CuPt-ordered InGaSb2 (R3m) (+1.2% biaxial strain in the (0001) plane) was studied in DFT-PBE, where its length of lattice vector a equals 4.601 Å, its unit-cell edge length c equals 22.16 Å, its mass density equals 5.250 g/cm3, its mean nearest-neighbor separation equals 2.753 Å, its shortest bond length from Sb to its first coordination sphere equals 2.696 Å and its maximum first-shell bond length around antimony equals 2.870 Å. ε-cobalt monosilicide was studied in DFT-PBE, where its mass density equals 6.648 g/cm3, its mean nearest-neighbor separation equals 2.316 Å, its length of lattice vector a equals 4.430 Å and its average distance from the Co site to its 7 nearest neighbors equals 2.374 Å. Measurements on it find a density of 6.6 g/cm³ (cubic) and a = 4.45 Å (cP8). Within HSE06@PBE, H4SnN2F2 (C2/m, no. 12) is found to have a computed Eg (direct) of 4.677 eV. Within DFT-r2SCAN, wurtzite cadmium sulphide is found to have a computed band gap Eg of 1.6 eV. In the lab, it shows a band gap of 2.42 eV (hexagonal). Within rev-vdW-DF2, molybdenum tantalum telluride (MoTaTe4) (P-6m2, no. 187) (-2% isotropic strain within the (0001) plane) is found to have a strain perpendicular to the (0001) plane of 1.238 %. FeB-type YNi (Pnma) was studied in DFT-PBEsol, where its cell volume per atom equals 19 A^3/atom. As measured, it has a volume of 20.34 Å³/atom (diffraction). Within DFT-PBE, vanadium cobalt boride (V9CoB6) (I4/m, no. 87) is found to have a cell volume per atom of 10 A^3/atom. tantalum niobium nitride (TaNb4N5) (P-6m2, no. 187) was studied in PET-OMat-S (machine-learned potential), where its lowest optical phonon frequency at Γ (imaginary shown as negative) equals 94.74 cm⁻¹. Within rigid-ion Morse (force field), sodalite-type tetracalcium trialuminate is found to have a cell volume per atom of 15 A^3/atom. In experiments on it, the volume is 15.12 Å³/atom (diffraction). Within optB88-vdW, MoReS2Te2 (P3m1) (remark: doubtful: it includes the strain energy of another functional's geometry) is found to have a heat of formation of -0.3 eV per atom. the Cu-Ni-Sn compound Cu2NiSn (Cmcm, no. 63) (-1% isotropic strain within the (001) plane) was studied in PET-OMat-S (machine-learned potential), where its cell volume per atom equals 14 A^3/atom. Experimentally, unstrained Cu2NiSn (Fm-3m) has a volume of 13.26 Å³/atom (diffraction). Within MACE-MPA-0 (machine-learned potential), Ga2AlC2 (I4/mmm) (remark: doubtful: it relaxed to a cell whose proportions differ from the given one's by over 8%) is found to have a lowest optical phonon frequency at Γ (imaginary shown as negative) of -155.8 cm⁻¹. lead germanide (Pb5Ge7) (C2, no. 5) was studied in PET-OMat-S (machine-learned potential) (remark: doubtful: it relaxed to a cell whose proportions differ from the given one's by over 8%), where its heat of formation equals 0.2 eV per atom. Within DFT-r2SCAN, the Ni-Cu compound Ni3Cu4 (I4/mmm, no. 139) (at 12 GPa) is found to have an electronic DOS in a window of about ±0.2 eV centered on the Fermi energy of 0.726 states/eV per atom, a spin polarisation in the vicinity of the Fermi level of -41.88 % and a maximum local spin moment of 0.522 μ_B. Within DFT (LDA), Pt5S7Se3 (P3m1, no. 156) (P3m1 chemical order, 30% hetero-pairs) (remark: doubtful: it includes the strain energy of another functional's geometry) is found to have a heat of formation of -0.5 eV per atom. Within DFT-PBEsol, strontium hafnium lead oxide (Sr2HfPbO6) (Fm-3m, no. 225) (remark: doubtful) is found to have a hole effective mass (harmonic mean over directions) of 1.252 m0. lead magnesium sulfide (Pb3MgS4) (R-3m, no. 166) was studied in PET-MAD-S 1.6 (machine-learned potential), where its incompressibility equals 60 GPa. Within DFT-PBEsol, MnCr2S4 (manganese thiochromite) (C2/m, no. 12) is found to have a shortest bond length from Mn to its first coordination sphere of 2.417 Å and a maximum first-shell bond length around manganese of 2.452 Å. Within PET-MAD-S 1.6 (machine-learned potential), tantalum tungsten silicide (TaWSi4) (Cmmm, no. 65) (under uniaxial strain of -0.75% in the [001] direction) is found to have a lowest optical phonon frequency at Γ (imaginary shown as negative) of 164.6 cm⁻¹. zirconium titanium carbide (ZrTiC2) (P-6m2, no. 187) was studied in DFT-PBE, where its length of lattice vector a equals 3.329 Å, its unit-cell edge length c equals 4.796 Å, its mass density equals 5.886 g/cm3 and its mean nearest-neighbor separation equals 2.087 Å. Zr2N2ClBr (Pmm2, no. 25) (-0.8% isotropic strain within the (001) plane) was studied in PBE+D3(BJ), where its static dielectric constant κ equals 16. FePS3 (C2/m) (+1.2% biaxial strain in the (001) plane) was studied in rev-vdW-DF2 (remark: not the ground state), where its total magnetic moment per atom equals 0.0 μB/atom. AlVO4 (I-4m2) was studied in DFT-PBE, where its cell volume per atom equals 10 A^3/atom. Within DFT-r2SCAN, strontium calcium zirconium oxide (Sr2CaZr2O7) (I4mm, no. 107) (same cell size and shape as Sr2CaTi2O7) is found to have an electron effective mass of 0.49 m0.